Computed values

According to r²SCAN, Ba4Zr2SnTeO12 (R3) has a density ρ of 6.49 g cm⁻³, a signed distance to the hull of all other phases (positive above) of 74 meV per atom and a cohesive energy (E_coh) of 5.83 eV/atom.
At the r²SCAN level, YVB4 (10-12) (P6/mmm, No. 191) shows a work function φ of 3.64 eV.
At the r²SCAN+rVV10 level, Na2(H2O2)(PF6)2 (P-1, No. 2) shows a density ρ of 2.71 g cm⁻³, a signed distance to the hull of all other phases (positive above) of 71 meV per atom and a cohesive energy (E_coh) of 4.01 eV/atom.
When CoPt (P4/mmm) is measured, the volume is 13.34 Å³/atom (diffraction). At the r²SCAN level, CoPt (Pmma, No. 51) shows a volume of 13.4 Å³ per atom.
At the r²SCAN level, Bi3O3S (10-14) (R-3, No. 148) shows a surface energy γ of 0.24 J m-2.
According to r²SCAN, In2GaC (P21/c, No. 14) has a transport spin polarisation Pt (negative for minority spin) of 0.00 %, a maximum plasma frequency over all directions of 6.59 eV, a ρλ product of 18.1 10⁻¹⁶ Ω m², a ρλ along the best axis of 11.3 10⁻¹⁶ Ω m², a square root of the Fermi-surface average of v_F² of 8.76 10⁵ m/s and a plasma frequency ωp along b of 6.31 eV.
At the r²SCAN+U level, Mg2NiO3 (Immm, No. 71) shows a formation energy of -2.45 eV/atom.
According to r²SCAN, RbGeF3 (Pna21) has a bulk elastic modulus of 12 GPa.
According to r²SCAN+U, V3O3Cl2F (I4/m, No. 87) (remark: the magnetic order is undecided) has a total magnetic moment per atom of 0.22 μB/atom.
At the r²SCAN level, ReRu2GaSn4 (P-4n2, No. 118) shows a density ρ of 10.62 g cm⁻³ and a cohesive energy (E_coh) of 4.49 eV/atom.
According to PBEsol, the (21-31) surface of NH4Ga3F9 (P63mc) (remark: perhaps lowered by a distortion) has a surface energy γ of 0.01 J m-2.
According to r²SCAN+D4, Bi3S4 (R-3m, No. 166) has a density ρ of 6.79 g cm⁻³, a signed distance to the hull of all other phases (positive above) of 115 meV per atom and a density of states at the Fermi level of 0.32 per eV per atom.
At the HSE06 level, InGa5N6 (Pmn21) shows a total magnetic moment per atom of 0.00 μB/atom.
At the r²SCAN level, ScZr3N (Pm-3m, No. 221) shows a volume of 19.1 Å³ per atom.
At the r²SCAN level, BaAc2ZnTe5 (I4/mcm, No. 140) shows a volume of 35.5 Å³ per atom.
Experiment gives AlAs (F-43m) an ionisation energy of 6 eV. According to r²SCAN+rVV10, AlAs (100) (P42/mnm, No. 136) has a valence band maximum below the vacuum level of 5.78 eV.